Calculated properties

Formula  Space group  Case  Theory  Remark  Result  measured
GaVC2  R3m  neutral V-on-Ga antisite, 28-atom cell, from the pure elements  PBE  doubtful: it includes the strain energy of another functional's geometry  formation enthalpy -0.9 eV  -
orthorhombic BaSbBr  Fdd2  -  PBEsol  -  lowest zone-centre optic mode frequency (negative when imaginary) 28.79 cm^-1  -
triclinic Bi2Sb2Se3Te3  P-1  neutral Te-on-Bi antisite, 30-atom supercell, elemental reference states  r2SCAN+D4  doubtful: it includes the strain energy of another functional's geometry  formation enthalpy 1.5 eV  -
hexagonal Y8Bi3SbS6  P-6m2  -  revPBE  doubtful: it includes the strain energy of another functional's geometry  formation energy referenced to the P-6m2 phases of Y4Sb2S3 and Y4Bi2S3 5.931 meV atom⁻¹  -
SrAgAs  P63/mmc  -  r2SCAN  -  a-axis lattice constant 4.536 angstrom; unit cell dimension c 8.394 angstrom  a = 4.528, c = 8.294 Å (powder XRD)
trigonal Ga2AlSb3  P3m1  neutral Ga interstitial, calculated in a cell of 24 atoms  PBE  -  max. displacement of host atoms 0.163 angstrom  -
Ga2Al3Sb4As  Cm  neutral Sb vacancy (site 2 of 4), 30-atom cell  PBE  doubtful: the moment doesn't fit the electron count, so bands are partly filled on this k-mesh  M_tot per cell 0.557 μB; maximum atom-resolved spin moment 0.036 μB  -
CdO  Fm-3m  neutral O vacancy, 32-atom cell, Cd-rich  LDA  doubtful: it includes the strain energy of another functional's geometry  formation enthalpy 0.8 eV  -
PbSb2O6-type calcium metaantimonate(11-20)  P-31m  film 7.9 angstroms in thickness  PBEsol  -  E_vac − E_CBM 5.4 eV  -
ScZnInO4  R3m  neutral Sc-on-In antisite, 28-atom cell  PBE  -  avg. 1NN radial relaxation around the defect (+ outward, − inward) -0.050 angstrom; max. displacement of host atoms 0.058 angstrom  -
monoclinic ordered Sb2S2.5Se0.5  Cm  isolated sheet, 1 ML  PBE+D3(BJ)  doubtful  IP 5.6 eV  -
pyrite-type MgTe2  Pa-3  (111) surface, 12.3 Å film  LAK  -  E_vac − E_CBM 4.8 eV  -
AlCu2GaO4  P-3m1  Hg substituting for Ga, 1 in 4  PBEsol  -  theoretical maximum bandgap in the neighbourhood of the Fermi energy 0.854 eV; theoretical E_LUMO − E_HOMO 0.000 eV  undoped CuAl0.5Ga0.5O2 (alloy, R-3m): band gap 2.84 eV (optical absorption)
trigonal FeCo2(0001)  P-3m1  film 12.3 angstroms in thickness  PBEsol  -  average DOS within approximately ±0.2 eV of the Fermi level 1.258 states/eV per atom; spin polarisation in the vicinity of the Fermi level -73.27 %; maximum atom-resolved spin moment 2.527 μB  -
CSi7  Cm  (010) surface, 3.6 Å film  WC  -  IP 5.1 eV  -
monoclinic SnSi4C3Ge2  Cm  neutral C-on-Ge antisite (3-fold site), calculated in a cell of 30 atoms  r2SCAN+D3(BJ)  -  average DOS within approximately ±0.4 eV of the Fermi level 0.108 states/eV per atom  -
rhombohedral InGaAl2O6  R3  neutral Li interstitial, 40-atom supercell, elemental reference states  MACE-MPA-0 (machine-learned potential)  -  formation enthalpy -0.1 eV  -
triclinic HfZrTi2O8  P1  -  MACE-MPA-0+D3(BJ) (machine-learned potential)  -  ΔH_f -3.4 eV atom⁻¹  -
orthorhombic ordered Mg0.5Zn0.5O(010)  Pmc2_1  film 22.4 angstroms in thickness  rigid-ion Morse (force field)  -  E_surf 1.2 J/m²  -
InAlO3  Cm  -  PBEsol  -  effective mass of electrons 0.26 m_e  -
orthorhombic ordered Zr0.5Ti0.5O2(100)  Pmma  film 9.7 angstroms in thickness  LDA  -  IP 6.8 eV  -
rock-salt CsCl  Fm-3m  S substituting for Cl, 1 in 16  PBE  -  a-axis lattice constant 7.083 angstrom; mean distance between the dopant and its 6 nearest neighbours 3.572 angstrom; change in average atomic volume 0.310 %  -
triclinic Ge6STe5  P1  C incorporated on the Ge sublattice (site 4 of 6), 1 out of 12  PBEsol  -  ΔE_sub 4.1 eV  -
GaAlNSb  P2221  -  HSE03  -  theoretical band-gap energy 0.0 eV  -
monoclinic PdSeS(001)  P2_1/c  film 11.4 angstroms in thickness  PBEsol  -  WF 5.1 eV  -
monoclinic magnesium metasilicate(001)  C2/m  film 5.6 angstroms in thickness  PBE  -  E_vac − E_CBM 3.6 eV  -
Ge2SnSiO8  Pmmm  -  PBE  -  effective mass of electrons 0.25 m_e  -
monoclinic ScGaAl2N4  Pm  Zn incorporated on the Ga sublattice, 1 out of 4  HSE06  -  theoretical maximum bandgap in the neighbourhood of the Fermi energy 3.502 eV; theoretical E_LUMO − E_HOMO 0.586 eV; M_tot per cell 1 μB; maximum atom-resolved spin moment 0.220 μB  -
rhombohedral ordered In0.5Ga0.5Te(11-20)  R-3m  film 8.5 angstroms in thickness  RPBE  -  WF 4.4 eV  -
orthorhombic PtCuAl4(110)  Cmme  film 6.7 angstroms in thickness  PBE  -  avg. NN distance r_NN 2.513 angstrom; film thickness t from the outermost nuclear positions 5.279 angstrom; minimum interatomic distance 2.466 angstrom  -
rock-salt scandium monocarbide  Fm-3m  -  PBEsol  -  average DOS within approximately ±0.2 eV of the Fermi level 0.686 states/eV per atom; avg. Fermi velocity v_F 5.790 10⁵ m/s  -
cubic Fe7Co  Im-3m  -  PBEsol  -  average DOS within approximately ±0.4 eV of the Fermi level 0.853 states/eV per atom; spin polarisation in the vicinity of the Fermi level 22.63 %; maximum atom-resolved spin moment 2.352 μB  -